DFT results

SevenNet-l3i5 (machine-learned potential) gives the Zr-Os-Cu compound Zr2OsCu (P4/mmm) (ε_[110] = -1.6%, uniaxial) (remark: doubtful: it relaxed to a cell whose proportions differ from the given one's by over 8%) an E(ε) − E(0) of 1.687 meV/atom and a longitudinal stress in uniaxial tension (+) or compression (−) of -1.899 GPa. PBE predicts that SnGe7 (tin germanide) (Cm) (under 1 GPa pressure) has a N(E) within ~0.2 eV of EF of 0.036 states/eV per atom. PET-OMat-S+D3(BJ) (machine-learned potential) predicts that Mo2S3Se (P21/m) (-2.4% biaxial strain in the (001) plane) has a V/N of 17.4 Å^3/atom. PET-OMat-S (machine-learned potential) gives Hg5S4Se (Cm) a lowest zone-centre optic mode frequency (negative when imaginary) of 25.12 1/cm. r2SCAN+rVV10 predicts that WMoO6 (P21/m) (-3% uniaxial strain along [001]) has a hole effective mass (harmonic mean over directions) of 1.689 m₀. In the lab, unstrained RbH (Fm-3m) shows a band gap of 4.91 eV (powder, optical transmission). HSE06@PBE predicts that rock-salt RbH ((001) in-plane biaxial strain of -0.75%) has a computed band gap Eg of 3.81 eV. MACE-MPA-0+D3(BJ) (machine-learned potential) predicts that AgAuRe2O8 (silver gold rhenium oxide) (I-4) (remark: doubtful: it relaxed to a cell whose proportions differ from the given one's by over 8%) has a C11 of 64.82 GPa, a C12 of 48.73 GPa, a C13 of 51.23 GPa, a C33 of 57.05 GPa and a C44 of 6.02 GPa. PBE predicts that Ba2TiTaO6 (barium titanium tantalum oxide) (P4/mmm) has an enthalpy of formation of -3.02 eV/atom. SevenNet-0 (machine-learned potential) predicts that Zr2N2O (I4/mmm) has a V/N of 18.3 Å^3/atom. PBEsol predicts that the Mn-Fe-Ni compound MnFe2Ni9 (P4/mmm) has a V/N of 10.7 Å^3/atom. PET-OMat-S (machine-learned potential) predicts that ZnGeN2 (R3m) has an incompressibility of 142 GPa. WC predicts that the Pt-Au-Ag compound Pt2AuAg (C2/m) has a N(E) within ~0.2 eV of EF of 0.478 states/eV per atom.